First-principles data

As measured, Cu3V2O8 (P-1) has a band gap of 2.18 eV (powder, diffuse reflectance). B3PW91 gives alpha-copper(II) orthovanadate a calculated maximum gap around the Fermi energy of 2.779 eV, a calculated highest occupied to lowest unoccupied eigenvalue gap of 2.779 eV and a largest local magnetic moment (spin contribution) of 0.719 μ_B.
DFT-HSE06 predicts that Nb-site Ta (Ta$_\text{Nb}$) in VNbO$_{5}$ in Pnma (substitution level 1/4) has a calculated maximum gap around the Fermi energy of 3.417 eV and a calculated highest occupied to lowest unoccupied eigenvalue gap of 3.417 eV.
DFT-HSE06 gives Rb-site Cs (Cs$_\text{Rb}$) in NiRb$_{2}$F$_{5}$ in P4/mmm (substitution level 1/8) a calculated maximum gap around the Fermi energy of 2.879 eV, a calculated highest occupied to lowest unoccupied eigenvalue gap of 2.879 eV, a total magnetic moment per cell of 4 μ_B and a largest local magnetic moment (spin contribution) of 0.914 μ_B.
r2SCAN+rVV10 predicts that V$_{2}$CaO$_{5}$ in Pmmn (remark: not the ground state; doubtful) has a calculated maximum gap around the Fermi energy of 1.327 eV.
DFT-HSE06 predicts that Sn-site In (In$_\text{Sn}$) in SnAl$_{2}$ZnN$_{4}$ in Pm (substitution level 1/4) has a calculated maximum gap around the Fermi energy of 1.288 eV, a calculated highest occupied to lowest unoccupied eigenvalue gap of 0.789 eV, a total magnetic moment per cell of 1 μ_B and a largest local magnetic moment (spin contribution) of 0.458 μ_B.
HSE12 gives Mg-site Pb (Pb$_\text{Mg}$) in Mg$_{2}$C$_{3}$ (magnesium sesquicarbide) in C2/m (with 6.25% lead) a calculated maximum gap around the Fermi energy of 2.026 eV and a calculated highest occupied to lowest unoccupied eigenvalue gap of 2.026 eV.
DSH predicts that a neutral vacancy on the O sublattice (V$_\text{O}$) (3-fold site) in CoAuNa$_{4}$O$_{5}$ in Cmcm (44 atoms/cell) (remark: doubtful) has a calculated maximum gap around the Fermi energy of 3.080 eV.
r2SCANh predicts that a neutral Ge-on-Sn antisite defect (Ge$_\text{Sn}$) (site 2 of 2) in ordered Sn$_{0.2}$Ge$_{0.4}$Si$_{0.4}$ in Imm2 (30 atoms/cell) has a calculated maximum gap around the Fermi energy of 0.718 eV and a calculated highest occupied to lowest unoccupied eigenvalue gap of 0.718 eV.